First-principles data

hybrid DFT (HSE06) predicts that ZnCu2SiS4 [No. 31] (biaxially strained by +1.5% in the (001) plane, cell otherwise fixed) has a computed smallest direct gap of 2.546 eV. When unstrained ZnCu2SiS4 (wurtz-stannite, Pmn21) is measured, the smallest direct gap is 3.32 eV (300 K).
DFT-PBEsol gives Al3Ru2 [No. 139] a lowest optical phonon at the zone centre (negative if imaginary) of 145.6 cm⁻¹.
DFT (r2SCAN) gives Sc2Se2Te [No. 71] a density of 4.610 g/cm³, a mean distance to the nearest neighbour of 2.739 Å, a lattice constant a of 3.981 Å, a lattice constant b of 5.370 Å, a lattice constant c of 12.65 Å and a mean distance from the Sc site to its 6 nearest neighbours of 2.768 Å.
DFT (r2SCAN) gives GaRu5 [No. 65] a density of states within about 0.2 eV of the Fermi level of 1.180 states/eV per atom, a shear modulus (Hill average) of 99.74 GPa, a Young's modulus (Hill average) of 266.5 GPa, a Poisson's ratio (Hill average) of 0.336, a longitudinal speed of sound in a polycrystal of 5.904 km/s and a transverse speed of sound in a polycrystal of 2.935 km/s.
MACE-MPA-0 (machine-learned potential) predicts that GaIn2Cd3Sb3S3 [No. 8] has a transverse speed of sound in a polycrystal of 1.826 km/s and an elastic Debye temperature of 195.8 K.
optB86b-vdW predicts that TlFrIBr [No. 10] has a volume of 46.6 Å³ per atom.
DFT (r2SCAN) predicts that ordered In0.5Ga0.5N [No. 115] (biaxially strained by +2% in the (100) plane, cell otherwise fixed) has a mean distance to the nearest neighbour of 2.044 Å, a shortest distance from In to its first shell of neighbours of 2.169 Å and a longest distance from In to its first shell of neighbours of 2.176 Å.
PET-OMat-S (machine-learned potential) predicts that In3Sc2La [No. 123] has a volume of 25.2 Å³ per atom.
PET-OMat-S (machine-learned potential) predicts that ordered LiTaSe0.5S1.5 [No. 156] (uniaxial strain ∥ [1-100]: +0.75%) has a volume of 16.5 Å³ per atom.
MACE-MPA-0 (machine-learned potential) predicts that YGeS [No. 129] has a volume of 20.9 Å³ per atom.
hybrid DFT (HSE06) gives Ta3Rh5 [Cmmm] (+0.8% biaxial strain in the (001) plane) a lowest optical phonon at the zone centre (negative if imaginary) of 106.8 cm⁻¹.
DFT (r2SCAN) predicts that AgSb3S6 [No. 12] has a lowest optical phonon at the zone centre (negative if imaginary) of 40.65 cm⁻¹.
hybrid DFT (HSE06) gives Zn2BeMgO4 [No. 121] a computed band gap of 3.96 eV.
optB86b-vdW gives InZr5 [No. 189] a computed band gap of 0.00 eV.
DFT (r2SCAN) gives D022 Ni3Mo [No. 139] a density of states within about 0.2 eV of the Fermi level of 0.714 states/eV per atom, a mean Fermi velocity of 3.228 10⁵ m/s, a Drude plasma energy (mean over directions) of 4.551 eV, a Drude plasma energy (in the basal plane) of 5.277 eV, a Drude plasma energy (along c) of 2.540 eV and a resistivity times mean free path, ρλ (mean over directions) of 8.735 10⁻¹⁶ Ω m².
r²SCAN-L gives NbTi3C2N2 [No. 65] a formation energy of -1.35 eV per atom.
hybrid DFT (HSE06) predicts that Sn6AuNi5 [No. 148] (-0.75% equibiaxial strain in (0001)) has a volume of 17.7 Å³ per atom.
MACE-MPA-0 (machine-learned potential) predicts that PbZnAg2Te4 [No. 121] (P = 3 GPa) (remark: without LO-TO splitting) has a highest zone-center phonon of 193 cm⁻¹.
PBE0-1/3 predicts that ordered Mg0.5Cd0.5SiAs2 [No. 82] (uniaxial strain ∥ [110]: -2.4%) has a computed smallest direct gap of 3.055 eV.
hybrid DFT (HSE06) gives CuAu-ordered InCuS2 [No. 115] a computed band gap of 1.16 eV. In experiments on InCuS2 (chalcopyrite, I-42d), the band gap is 1.5 eV (298 K).
vdW-DF-cx gives In2AuPd [No. 164] a formation energy of -0.32 eV per atom.
RPA@PBEsol predicts that Ta2TiCN2 [No. 156] (remark: doubtful: it includes the strain energy of another functional's geometry) has a formation energy of -0.93 eV per atom.
DFT (r2SCAN) predicts that GaBAsSb [No. 156] has a lowest optical phonon at the zone centre (negative if imaginary) of 36.70 cm⁻¹.
PET-MAD-S 1.6 (machine-learned potential) gives PtSnTe4 [No. 74] a formation energy of -0.28 eV per atom.
PET-OMat-S (machine-learned potential) gives ordered Mg0.5Cd2.5Pt2Au [No. 139] a shear modulus (Hill average) of 36.41 GPa, a Young's modulus (Hill average) of 99.06 GPa, a highest zone-centre vibration of the computed cell of 251.7 cm⁻¹, an energy of mixing from Mg3Pt2Au and Cd3Pt2Au in the P4/mmm structure of -6.988 meV/atom, a Poisson's ratio (Hill average) of 0.360 and a longitudinal speed of sound in a polycrystal of 3.502 km/s.
DFT (LDA) gives AgBaO4 [No. 2] a volume of 14.8 Å³ per atom.
DFT (r2SCAN) predicts that SnZrAl6 [No. 38] has a density of 4.290 g/cm³, a mean distance to the nearest neighbour of 2.805 Å, a lattice constant a of 4.975 Å, a lattice constant b of 5.836 Å, a lattice constant c of 9.913 Å and a mean distance from the Al site to its 12 nearest neighbours of 2.943 Å.
LDA+U gives ordered Ba0.5Sr0.5WO4 [No. 119] a volume of 17.2 Å³ per atom.
vdW-DF-cx predicts that BiSb3P4Se4 [No. 1] (remark: doubtful: it includes the strain energy of another functional's geometry) has a formation energy of 0.03 eV per atom.
DFT (LDA) gives wurtzite GaAs [No. 186] (-1.5% equibiaxial strain in (11-20)) an energy relative to the unstrained cell of 5.147 meV/atom and a mean in-plane stress, positive in tension of -2.449 GPa.
DFT (LDA) gives Ni2LaP2 [No. 139] a volume of 14.7 Å³ per atom. In experiments on Ni2LaP2 (I4/mmm), the volume is 15.47 Å³/atom (diffraction).
r²SCAN+rVV10 gives Ge3O4 [No. 14] (uniaxial strain ∥ [001]: +1.5%) an energy relative to the unstrained cell of 1.259 meV/atom and a uniaxial stress, positive in tension of 2.206 GPa.